Crystal, Symmetry, Case, Theory, Remark, Result, experiment
Ta, No. 229, "freestanding [111]-oriented nanowire, 0.75 nm in diameter,, 7 atoms per repeat", PBEsol + non-self-consistent spin-orbit coupling on rescaled r2SCAN geometries, functionals differ widely on its moments, N(E_F) 1.69 states/(eV atom), -
vitreous SiO₂, -, "reaction Si-O + H2S → Si-SH + H-O of one molecule with one Si-O bond, at one 1.64 Å bond picked for a low product, with the attacked Si bonded to 4 O, and the leaving O to 2 Si at an angle of 128° to the bond", r2SCAN+rVV10, "barely checked against measurements; a learned potential made the glass; probably about 0.2 eV too low, to judge by coupled cluster on molecules", barrier height ΔE‡ relative to the infinitely separated molecule and glass 1.07 eV; ΔE‡ relative to the molecule's lowest minimum beside the bond 1.47 eV, -
low-density amorphous InGaZnO₄ (5.53 g/cm³), -, "In atom (neighbours O at 2.12, 2.14, 2.15 and 2.37 Å; nearest metal Zn at 3.15 Å; 3.22 Å from the defect) with the most spin in its sphere at an O vacancy holding one H (charge 0; as H on metal; the missing O was bonded to 1 In, 1 Ga and 1 Zn; nearest metals Zn at 1.8 Å, In at 2.4 Å, Ga at 2.8 Å, In at 3.2 Å and Zn at 3.4 Å)", HSE06 on r2SCAN geometries, not checked against measurements; a learned potential made the glass; it may ionize in a larger cell; this method's Ga and In couplings were 30 to 70% too small in two measured radicals; the isotropic part lacks core polarization; this form is never the stable one in HSE06, isotropic hyperfine interaction with the indium-115 nucleus 6107 MHz; principal value of A(¹¹⁵In) with the smallest magnitude 6020 MHz; ¹¹⁵In A-tensor principal value (middle by absolute value) 6022 MHz; principal value of A(¹¹⁵In) with the largest magnitude 6277 MHz, -
the gas-phase dissociation ZrCp(OH) → Zr(OH) + Cp, -, -, ωB97M-V//ωB97X-D3(BJ), not checked against measurements, BDE at 0 K 4.48 eV, -
dissociation of adsorbed IrO₂ into adsorbed IrO and O on Ir(111), -, -, rev-vdW-DF2, -, "r(Ir···O) of the scissile bond in the transition structure 2.44 Å; ν_imag of the transition state (magnitude, slab frozen) 193 cm-1; net Bader charge on the adsorbate in the activated complex -0.62 e; ΔE_ZPE‡ for the forward reaction -0.02 eV", -
hydrogen-terminated silicon (110) with one hydrogen atom on each outermost silicon atom, -, "C atom (in C2H5; bonded to 2 H and C, and to Si of the surface) of reacted C2H4 (turned into C2H5 (with H from the slab, on Si)), coverage 0.80 per nm²", r2SCAN on r2SCAN+rVV10 geometries, other products may be lower, "atoms-in-molecules (AIM) charge on C in the ground state -0.66 e; QTAIM charge of C in the presence of the core hole, including the hole's charge -1.38 e; extra electrons in the adsorbate's Bader volumes with the core hole relative to the ground state (overestimate of charge transfer) 0.32", -
gas-phase oxidative addition Ru(C2H5)Cp(CO) + CH4 → RuH(C2H5)(CH3)Cp(CO), -, -, ωB97X-D3(BJ), -, "q(Ru) (Hirshfeld, reactant 1) 0.29 e; r(C-H) for the reacting bond of reactant 2 1.10 Å; C-H Mayer BO (reacting bond, reactant 2) 1.00; charge on the carbon centre in the second reactant by Hirshfeld partitioning -0.17 e", -
the aqueous cleavage of the Si-O bond of Si(OSiH3)F2-OSiH3 (a cluster model of SiO2) by F⁻, -, "3 further explicit waters, etchant at 1 mol/L, associative path", ωB97M-V/C-PCM//B3LYP-D4, this method missed its lab check, "complexation free energy at 25 °C (reactant complex minus separated reactants) 24.3 kJ mol⁻¹; G_rel of the 1st intermediate (adduct, T = 25 °C, referenced to separated reactants) -12.1 kJ mol⁻¹; Gibbs free energy of TS2 (Si–O bond formation) relative to the separated reactants at 25 °C 8.6 kJ mol⁻¹; Gibbs free energy change from the separated reactants to the second intermediate, an adduct, at 25 °C 3.3 kJ mol⁻¹; Gibbs free energy change at 25 °C from the separated reactants to the third transition state (3 H transfers) 49.1 kJ mol⁻¹; G(INT3, adduct) − G(separated reactants) at 25 °C 23.9 kJ mol⁻¹", -
3C-SiC, No. 216, "La_Si, charge -1, no free-carrier scattering, 1e20 defects/cm³", r2SCAN + T-matrix and Boltzmann transport, this method missed its lab check on dopants that give free carriers, average phonon-defect scattering rate at 2 THz due to the mass difference only 1.4 ns⁻¹; average phonon-defect scattering rate at 3 THz due to the mass difference only 13 ns⁻¹; average phonon-defect scattering rate at 4 THz due to the mass difference only 120 ns⁻¹; average phonon-defect scattering rate at 6 THz due to the mass difference only 240 ns⁻¹; average phonon-defect scattering rate at 8 THz due to the mass difference only 74 ns⁻¹; average phonon-defect scattering rate at 12 THz due to the mass difference only 60 ns⁻¹, -
gas-phase reaction SiH3(NHEt) → SiH2 + EtNH2, -, -, r2SCAN-D4//PBE0-D3(BJ), not checked against measurements; the saddle lies below the separated products, enthalpy of activation at 298 K (one step) 267.6 kJ mol⁻¹, -
"dangling bond on an As atom bonded to two Ga and one Al, close to the interface of As-terminated GaAs(001) with Al₂O₃", -, "1.0 Å into the GaAs from interface 2, the lower As-terminated (001) face of GaAs against Al2O3, total charge 0, reaction: among the atoms of As• + HF, a step that breaks As-H and Al-F and forms As-H and Al-F", DFT-r2SCAN, one path at one site in one model; an end point may not be fully relaxed; not checked against measurements, energy of the initial state relative to the neutral passivated site alone and a free H atom -3.10 eV; energy of the final state relative to the neutral passivated site alone and a free H atom -1.97 eV, -
asymmetric 27.8° grain boundary (2 -8 7)/(-10 4 1) (Σ13) in fluorite PtAl2, -, -, r2SCAN + Landauer transport, this method missed its lab check on pure metals' clean boundaries; may depend on the cell's size, area-specific resistance 0.973 fΩ m²; mean electron reflectance with the (2 8̄ 7) grain as the incident side 46.5 %; mean electron reflectance with the (1̄0 4 1) grain as the incident side 47.3 %; G/A (Landauer) 0.4823 ×10¹⁵ S/m², -
TiBr₄ adsorbed on the clean m-ZrO₂(1̄11) surface, -, "coverage 0.75 per nm², intact", HSE06-D3//r2SCAN+rVV10, not checked against measurements, adsorption energy (negative if bound) -3.65 eV, -
bare Mo(110), -, "C atom (in CH3N; bonded to 3 H and N) of the adsorbed product of the step NMe2* → NMe* + CH3* (earlier: NMe2 is adsorbed alone), coverage 0.89 per nm²", r2SCAN ΔSCF on r2SCAN+rVV10 geometries, "its lab check passed, but had no case like this; the product may have lower forms", "C 1s BE (vs. E_F, one-point calibration to experiment) 285.27 eV", -
CH3CO adsorbed on Ru(10-15), -, -, rev-vdW-DF2, -, shortest adsorbate-to-substrate C–Ru bond distance 2.07 Å; shortest adsorbate-to-substrate O–Ru bond distance 2.06 Å; d(C–H) in the adsorbate 1.10 Å; C–C bond distance in the adsorbate 1.50 Å; d(C–O) in the adsorbate 1.34 Å, -
"ZrCl4 adsorbed on aminated monoclinic HfO2(001), with 3.8 bridging NH2 and 3.8 bridging OH per nm²", -, "coverage 0.95 per nm², intact", r2SCAN+rVV10, "not checked against measurements; the surface is metastable, as it has a lower form", adsorption energy (negative if bound) -2.38 eV, -
free pair of neutral nitrogen and oxygen atoms, -, "lowest electronic state found, relative to the separate atoms", scalar-relativistic r2SCAN, not checked against measurements, interaction energy at a separation of 0.25 Å 865.9 eV; interaction energy at a separation of 0.3 Å 600.3 eV; interaction energy at a separation of 0.35 Å 428.3 eV; interaction energy at a separation of 0.4 Å 303.6 eV; interaction energy at a separation of 0.45 Å 212.8 eV; interaction energy at a separation of 0.5 Å 147.6 eV, -
Ge-I, -, "Au_Ge, net spin 1 μB at charge 0 and 0 μB at charge -1", DFT-r2SCAN, the spin is unsure; depends on the cell's size; such values missed their lab check, "ΔE_rel at q = 0, initial geometry q = -1 0.03 eV; Huang–Rhys factor for lattice relaxation after the charge-state change -1 → 0, evaluated in charge state 0 3.7; energy of the effective phonon mode at charge 0, 1D configuration coordinate for the 0/-1 transition 9 meV; ΔE_rel at q = -1, initial geometry q = 0 0.04 eV; Huang–Rhys factor for lattice relaxation after the charge-state change 0 → -1, evaluated in charge state -1 3.8; energy of the effective phonon mode at charge -1, 1D configuration coordinate for the 0/-1 transition 11 meV", -
"isolated Cu atom on suspended single-layer h-BN containing a V_B, strained 6% biaxially in tension", -, where it lands, r2SCAN+rVV10, -, net Bader charge of Cu 1.05 e; Hirshfeld magnetic moment of Cu 0.83 Bohr magnetons; total spin magnetic moment 2 Bohr magnetons; shortest Cu-N distance 1.85 Å, -
ThCr2Si2-type YIr₂Si₂, -, -, DFT-PBEsol, -, cell length a 4.0382 Å; unit-cell edge length c 9.9048 Å, "a = 4.048 Å (ThCr2Si2-type (low-temperature polymorph), 300 K, powder XRD)"
bare (100) face of TiN, -, "Cl atom (bonded to Ti of the surface; one of 2 alike) of the adsorbed product of the step MoO2Cl* → MoO2* + Cl* (earlier: MoO2Cl2 dissociates at its bond to Cl), coverage 0.86 per nm²", PBEsol ΔSCF on r2SCAN+rVV10 geometries, "its lab check passed, but had no case like this; the product may have lower forms", "Cl 2p3/2 BE (vs. E_F, one-point calibration to experiment) 197.91 eV", -
gaseous InBr3, -, name: indium tribromide, CCSD(T)//ωB97X-D3(BJ), not checked against measurements, vertical ionization potential 10.89 eV; AIE 10.27 eV; vertical electron affinity EA_v 1.23 eV; adiabatic electron affinity EA_ad 2.42 eV; anion VDE 3.34 eV, -
bilayer of α-In2Se3-type Ga2S3 (fourfold side down) on α-In2Se3-type Ga2S3 (fourfold side up) sliding from AcBbA BcCaB to AcBbA CaAbC stacking, -, "sites lettered from the bottom, anions in capitals", DFT (LDA), not checked against measurements; a change to the β form may be easier than sliding, barrier to relative in-plane translation of the layers 13.92 meV per unit cell; areal sliding energy barrier 1.273 meV Å⁻², -
unimolecular decomposition of the free SiHBr₂I cation to H + SiBr₂I⁺, -, -, ωB97M-V//ωB97X-D3(BJ), not checked against measurements, energy of dissociation at 0 K 1.44 eV, -
gas-phase oxidative addition Rh(C2H4)Cp + CH3CH2I → Rh(C2H4)(C2H5)CpI, -, -, ωB97X-D3(BJ), -, charge on the rhodium centre in the product by Hirshfeld partitioning 0.38 e, -
Si₀.₅Ge₀.₅(100)(2×1)-H with all dimer atoms singly H-terminated, -, "reaction Si-H* + AlMe3 → Si-AlMe2* + CH4 (ligand exchange on a hydrogen-ended surface), 1.22 nm² cell", HSE06-D3(BJ)//r2SCAN+rVV10, not checked against measurements; one random arrangement of the alloy, activation energy from the adsorbed state 0.95 eV; saddle-point energy relative to the separated reactants 0.31 eV; activation energy of the reverse reaction starting from the adsorbed products 1.40 eV; overall kinetic barrier for reaction and desorption (largest cumulative climb between any state and a later one) 0.95 eV, -
β-Ga2O3, C2/m, "B migration by the vacancy mechanism, path: the lowest for long-range travel along one line, on Ga's site, paired with a vacancy of Ga, charge -3", DFT-PBEsol, not checked against measurements, diffusion barrier 2.01 eV, -
"O⁻ formation from gaseous NbOBr₃ by electron-induced ion-pair dissociation, leaving NbBr₃⁺", -, -, ωB97M-V//ωB97X-D3(BJ), not checked against measurements, "E_th (thermochemical, 0 K) 13.71 eV", -
"dissociative electron ionisation of an isolated RhH(CO)₄ molecule giving neutral Rh(CO)₄, H⁺ and 2 outgoing electrons", -, -, B2GP-PLYP-D3(BJ)//ωB97X-D3(BJ), not checked against measurements, "E_th (thermochemical, 0 K) 16.44 eV", -
α-Si₃N₄, No. 159, "As_N, on the 6c site with 3 Si neighbours at a mean 1.73 Å", DFT-HSE06, the host's gap may be too narrow, (2+/+) thermodynamic transition level above the valence band edge 0.97 eV; (2+/+) thermodynamic transition level below the conduction band edge 5.16 eV; (+/0) thermodynamic transition level above the valence band edge 1.22 eV; donor ionization energy (+/0) 4.91 eV; (0/2-) thermodynamic transition level above the valence band edge 4.90 eV; (0/2-) thermodynamic transition level below the conduction band edge 1.23 eV, -
gas-phase dissociative attachment (e + LaH₂(OH) → OH⁻ + LaH₂), -, -, PBE0-D3(BJ)//ωB97X-D3(BJ), not checked against measurements, "E_th (thermochemical, 0 K) 3.68 eV", -
gaseous Ru(chd), -, "name: (1,3-cyclohexadiene)ruthenium", ωB97M-V//ωB97X-D3(BJ), -, Ru 4d contribution to the hole orbital after ionisation without geometry relaxation 93 %; root-mean-square orbital radius r_rms of the electron removed by vertical ionization 1.2 Å, -